- ScAlO3 [R3]: rigid-ion Morse (force field) volume 10 Å³/atom; vs measured: ScAlO3 (Pnma): volume = 9.30 Å³/atom (283 K, diffraction)
- Cu3Au-type NaPb₃: rSCAN volume 29 Å³/atom; vs measured: volume = 28.93 Å³/atom (diffraction)
- Mn₅Pt₂Pd₃ [P2/m, no. 10]: SevenNet-0 (machine-learned potential) volume 15 Å³/atom
- Si₈CGe₇ [C2, no. 5], (001) in-plane biaxial strain of +1.5%: r2SCAN volume 20 Å³/atom
- Nb₃VO₈ [Cmmm, no. 65]: r2SCAN (remark: not the ground state) volume 11 Å³/atom
- Sr₂HfSnO₆ [P4/mmm, no. 123], P4mm before relaxation: PBEsol volume 14 Å³/atom
- ordered Sc₀.₂₅In₀.₇₅N [Pm3̄m, no. 221]: PET-MAD-S 1.6 (machine-learned potential) volume 12 Å³/atom
- ordered Sn₀.₅Ge₀.₂₅Si₀.₂₅ [P4̄m2, no. 115], P = 4.5 GPa: r2SCAN+SOC volume 26 Å³/atom